[r2SCAN+rVV10] ZnGa2SiSb4(102) slab [I-42m]: semilocal EA = 4.04 eV, semilocal ionisation potential IP = E_vac − EV = 4.70 eV
[HSE06 with spin-orbit coupling] AgBiO2 [P2_1/m]: Eg,dir − Eg (HSE06+SOC) = 0.62 eV, HSE06 band gap reduction due to spin-orbit coupling = 0.08 eV
[HSE06] Cu2CdSnSe3S [Cm]: magnetic moment = 0.00 μB/atom
[r2SCAN+rVV10] C4P2F12(11-1) slab [P2_1/c]: γ_surf = 0.10 J m⁻²
[HSE06] sulvanite-type copper vanadium selenide: calculated band gap = 1.72 eV
[r2SCANh] Ca4CuGa3 [Pmm2]: D_calc = 3.50 g/cc, energy relative to the most stable decomposition products = 26 meV/atom
[r2SCAN+U] KMoO(PO4)Cl [P4/nmm]: formation energy per atom = -2.25 eV atom⁻¹
[r2SCAN+rVV10] Pd4Se(001) slab [P-42_1c]: γ_surf = 1.52 J m⁻²
[r2SCAN] L12 ScGa3(111) slab: work function = 4.27 eV
[r2SCAN] Bi7Al8W(BO3)16(001) slab [C2]: γ_surf = 0.93 J m⁻²
[RPBE] Ag5Ga2(010) slab [C2/c] (remark: relaxed again to a volume 10% larger than its try's): RPBE-calculated hydrogen adsorption energy ΔE_H* = 0.28 eV, ΔE_ads(OH) at the RPBE level = 0.15 eV, RPBE adsorption energy of H relative to that of OH = 0.13 eV
[r2SCAN] Sr2LuNbO6 [P2_1/c]: bulk modulus = 154 GPa
[r2SCAN+U] triplite-type Co2(PO4)F: shear modulus = 52 GPa, elastic modulus = 138 GPa
[r2SCAN] Hf6Zr3N(331) slab [Cmc2_1]: γ_surf = 1.97 J m⁻²
[r2SCAN] monoclinic strontium aluminate: calculated minimum direct band gap = 5.00 eV; vs measured: band gap = 6.5 eV
[PBEsol] MgZr2N [R-3m]: formation energy per atom = -0.97 eV atom⁻¹
[r2SCAN] stannite-type Cu2CdSiTe4: high-frequency dielectric constant ε∞ (r2SCAN) = 10.82
[r2SCAN] AuSbN2(111) slab [I-42d] (remark: perhaps lowered by a distortion): γ_surf = 0.28 J m⁻²
[r2SCAN] HfZr3O8 [P1]: D_calc = 6.84 g/cc, energy relative to the most stable decomposition products = 0 meV/atom, cohesive energy Ec = 7.60 eV atom⁻¹
[r2SCAN] LaSnO [P4/nmm]: volume per atom = 23.4 Å³/atom
[r2SCAN] Ag2(NO3)I [P212121]: shear modulus = 8 GPa, elastic modulus = 22 GPa
[r2SCAN+rVV10] HgZn3Te4 [I-42m]: formation energy per atom = -0.44 eV atom⁻¹
[r2SCAN] CuInSeS [I2_12_12_1]: bulk modulus = 67 GPa
[RPA, on RPBE's structures] beta1-NiZn(101) slab [P4/mmm]: CO adsorption energy (RPA) = -1.23 eV
[r2SCAN] Li3PdCu3(10-10) slab [P6_3/m]: γ_surf = 0.81 J m⁻²
[r2SCAN+U] lithium nickel borate(30-32) slab [P-6] (remark: may be polar): γ_surf = 1.18 J m⁻²
[r2SCAN] Cr3Si-type Ti3Pt(110) slab: work function = 3.79 eV
[r2SCAN+rVV10] U8PtSb8Te7 [I4mm]: maximum local moment m_max = 2.63 μB, saturation magnetic polarisation Js = 0.37 T, magnitude of the spin polarization at the Fermi level = 78 %, FM stabilisation energy against the most favourable competing order = 5 meV per magnetic atom
[HSE06] zinc germanate [P4_122]: magnetic moment = 0.00 μB/atom
[r2SCAN+rVV10] antifluorite Li2Se [Fm-3m]: elongation of the crystal's equilibrium form = 1, flatness of the Wulff construction = 1, average surface energy of the equilibrium crystal shape = 0.42 J m⁻², formation energy E_f of 5 nm NPs = -1.354 eV atom⁻¹, equilibrium crystal shape (ECS) sphericity Ψ = 0.846
[r2SCAN] Cd3UO6 [P2_1/c]: shear modulus = 40 GPa, elastic modulus = 108 GPa
[r2SCAN+rVV10] Pb3Si [P-4m2]: volume per atom = 35.0 Å³/atom